Compound	Space group	Case	Method	Result	lab value
AgC2N3 (silver dicyanamide)	Pnma	at a pressure of 2 GPa	PET-MAD-S 1.6 (machine-learned potential)	volume 13.1 Å³/atom	AgC2N3 (Pnma) at ambient pressure: volume = 14.53 Å³/atom (diffraction)
KHgH3	Pm-3m	-	HSE12s	density of states within about 0.2 eV of the Fermi level 0.101 states/eV per atom	-
Nd2AlNO3	I4mm	-	DFT (PBEsol)	volume 11.9 Å³/atom	volume = 12.28 Å³/atom (diffraction)
InGaAl8As4P6	Pm	-	r2SCAN meta-GGA	energy of formation -0.63 eV/atom	-
Hf2Pt3Si4	P-3m1	-	AM05	energy of formation -0.62 eV/atom	-
IrB2 (iridium diboride)	Pmmn	-	LDA (VWN)	density of states within about 0.2 eV of the Fermi level 0.272 states/eV per atom	-
FrKLiAuTe2	P3m1	-	DFT (PBEsol)	volume 33.5 Å³/atom	-
Cs2RbTl3I6	C2/m	biaxially strained by -2.4% in the (001) plane	PBE0	calculated band gap 4.60 eV	-